Simulation summary

rhombohedral Al5PAs4 (space group R3m), (11-20) surface plane, slab thickness = 6.0 Å by DFT-PBE → ionization potential 5.39 eV
rhombohedral YAlO3 (space group R-3c), (11-20) surface plane, slab thickness = 8.0 Å by DFT (LDA) → ionization potential 6.75 eV
trigonal InGaSSe (space group P-3m1), two-dimensional (2D) nanosheet, number of layers: 3 by r²SCAN+rVV10 (remark: doubtful) → ionization potential 5.94 eV
MgO, (001) slab, ≈10-Å-thick layer by DFT-PBEsol → ionization potential 5.27 eV
GaS (space group P63mc), sheet, 2 layers by RPBE+D3 → ionization potential 5.67 eV [experiment: GaS (P63/mmc): ionisation energy 6.5 eV (ultraviolet photoemission in ultrahigh vacuum)]
β-Sn3N4, (0001) surface plane, slab thickness = 8.6 Å by PBE+D3(BJ) → ionization potential 5.82 eV [experiment: Sn3N4 (Fd-3m): ionisation energy 5.9 eV (film)]
Bi3SbTe6, neutral Sb-on-Bi antisite (site 2 of 3) in a sheet, 20-atom cell by DFT-PBE → ionization potential 5.27 eV
GeBiSbTe4 (space group R3m), sheet, 1 layer by rev-vdW-DF2 (remark: doubtful) → ionization potential 5.37 eV
trigonal Ca2PbF6 (space group P-3m1), (10-10) surface plane, slab thickness = 7.0 Å by RPBE → ionization potential 6.57 eV
Hf3ZrSe8 (space group P-3m1), sheet, 2 layers by HSE06@PBE → ionization potential 5.89 eV
orthorhombic PbBr2 (space group Cmce), two-dimensional (2D) nanosheet, 1-layer slab by LAK → ionization potential 7.37 eV
GaN, (110) slab, approx. thickness 11 Å, B instead of the outermost Ga by DFT-PBEsol → ionization potential 6.25 eV
PbSn2O3 (space group Pmmn), sheet, 1 layer by rev-vdW-DF2 → ionization potential 4.98 eV
In2GaAs3 (space group Cc), (010) surface, 6.3 Å film by DFT-PBEsol → ionization potential 4.97 eV
trigonal GaAlNAs (space group P3m1), (11-20) surface plane, slab thickness = 3.6 Å by optB88-vdW → ionization potential 5.64 eV
monoclinic Ga4Te2SeS (space group Cm), two-dimensional (2D) nanosheet, 1-layer slab by HSE06@PBE (remark: doubtful) → ionization potential 6.00 eV